Calculated properties

* Nd2O2Se (P-3m1), -2% biaxial strain in the (0001) plane: PBEsol (remark: doubtful) density of states within about 0.2 eV of the Fermi energy 4.856 states/eV per atom
* copper(II) oxide (P42/mmc, No. 131), uniaxial strain ε = -2% along [100]: PBE density of states within about 0.2 eV of the Fermi energy 0.567 states/eV per atom, average Fermi velocity 2.897 10⁵ m/s, elastic strain energy 2.406 meV atom⁻¹, axial stress under uniaxial loading (tensile positive) -3.087 GPa
* BaAl2TiO6 (I-42m, No. 121): SevenNet-l3i5 (machine-learned potential) enthalpy of formation -2.7 eV atom⁻¹
* L10 PtZn, biaxial ε_∥ = -2%, (001) plane: LDA V/N 13 Å³/atom; vs experiment: unstrained PtZn (P4/mmm): volume 14.40 Å³/atom (diffraction)
* GaAlNP (R3m), at 4 GPa: PET-MAD-S 1.6 (machine-learned potential) V/N 15 Å³/atom
* Cd2SeTe (P-4m2, No. 115): PBE+D3(BJ) calculated direct band gap 0.511 eV
* Si3GeSn2 (Imm2), +1.5% biaxial strain in the (001) plane, other dimensions held: GLLB-SC calculated direct band gap 0.475 eV
* TaVNbCN2 (Amm2, No. 38), biaxial ε_∥ = +1.5%, (010) plane: r2SCAN density of states within about 0.4 eV of the Fermi energy 0.284 states/eV per atom, elastic strain energy 8.407 meV atom⁻¹, average in-plane normal stress (+ tensile, − compressive) 8.344 GPa